Calculated properties

We ran BEEF-vdW on rhombohedral arsenic telluride ((0001) biaxial strain, ε = -1.6%) and found that its volume is 29.6 Å3/atom. Experiment gives unstrained As2Te3 (C2/m) a volume of 28.47 Å³/atom (diffraction).

We ran GGA-PBEsol on RbNaAg2Se2 (space group P-3m1) and found that its minimum optical phonon frequency ω_min at the Γ point (imaginary modes negative) is 46.71 cm^-1.

When In4Pt5Pd3 (space group #2) is calculated with HSE06, the volume is 16.6 Å3/atom.

When gold(I) nitride (space group #221) is calculated with rev-vdW-DF2, the Voigt–Reuss–Hill shear modulus is 18.86 GPa, the modulus of elasticity (Hill average) is 53.42 GPa, the elastic tensor component C11 is 180.7 GPa, the elastic tensor component C12 is 69.51 GPa, the elastic tensor component C44 is 7.25 GPa and the Poisson's ratio (Voigt–Reuss–Hill average) is 0.416.

When Ge3Pb3C2 (space group #8) is calculated with GGA-PBEsol, the volume is 20.9 Å3/atom.

We ran r²SCAN on tetragonal silver gallium sulfide ((110) biaxial strain, ε = +3%) and found that its minimum optical phonon frequency ω_min at the Γ point (imaginary modes negative) is 34.73 cm^-1.

When Rh2Zn (space group #227) (lattice fixed to that of MgRh2) is calculated with vdW-DF-cx (remark: doubtful), the magnetic moment is 0.00 μ_B/atom.

When HfCdGa2 (space group C2/m) is calculated with GGA-PBEsol, the density of states within about 0.4 eV of the Fermi energy is 0.321 states/eV per atom and the maximum zone-centre phonon frequency ω_max of the modelled cell is 197.3 cm^-1.

We ran GGA-PBEsol on Zn2Cu3Sr (space group #191) (lattice fixed to that of SrRh3Zn2) and found that its ρλ figure of merit for c-axis transport is 7.168 10⁻¹⁶ Ω m².

We ran HSE06 on Sn2InMgBa (space group #119) and found that its volume is 30.3 Å3/atom.

We ran LDA on Cr5Re (space group #10) (remark: doubtful: the run may have ended in a false, metastable or unconverged electronic or spin state) and found that its magnetic moment is 0.00 μ_B/atom.

We ran GGA-PBEsol on ScYLi2SeS3 (space group #6) and found that its E_form is -1.82 eV per atom.

We ran r²SCAN on AlCaAsO (space group #186) and found that its hole effective mass m_h* harmonically averaged over directions is 0.347 m_0.

When Au2ScHgSi2 (space group #187) is calculated with HSE06, the volume is 18.3 Å3/atom.

We ran GGA-PBEsol on CuRhIr2 (space group #119) (lattice fixed to that of Ir2RhPt) and found that its ρ(300 K) is 15.6 uOhm cm.

We ran HSE06 on CuPSe (space group Pmn21) (remark: without LO-TO splitting) and found that its highest Γ-point phonon frequency is 416 cm^-1.

We ran HSE06 on BiSrRbBr6 (space group #149) and found that its computed minimum direct band gap is 4.523 eV, its Voigt–Reuss–Hill shear modulus is 3.79 GPa, its modulus of elasticity (Hill average) is 10.04 GPa, its elastic tensor component C11 is 20.33 GPa, its elastic tensor component C12 is 11.87 GPa and its elastic tensor component C13 is 6.53 GPa.

When Ag4CaSb2 (space group #166) is calculated with GGA-PBEsol (remark: without LO-TO splitting), the highest Γ-point phonon frequency is 167 cm^-1.

We ran GGA-PBEsol on MgBePN3 (space group Cm) and found that its static dielectric constant κ is 10.6.

When chalcopyrite cadmium tin phosphide (space group #122) (+3% [110]/[001] shear strain) is calculated with r²SCAN+D3(BJ), the ΔE vs. the undeformed cell is 3.067 meV per atom and the shear stress τ is 1.303 GPa.

When SrBa2Si6 (space group #148) is calculated with PET-OMAD-S (machine-learned potential), the volume is 24.0 Å3/atom.

We ran GGA-PBEsol on GaZn3Sc4 (space group #166) and found that its volume is 18.0 Å3/atom.

When AlGaB2Sb4 (space group #8) is calculated with r²SCAN, the ρ is 5.414 g/cm3, the average nearest-neighbor distance is 2.383 Å, the a-axis lattice constant is 13.27 Å, the lattice parameter b is 4.001 Å, the cell parameter along the c axis is 7.091 Å and the β angle of the conventional unit cell is 99.38 degrees.

When Li4Mg3ZnAs4 (space group P-43m) is calculated with GGA-PBEsol, the average electron effective mass is 0.31 m_0.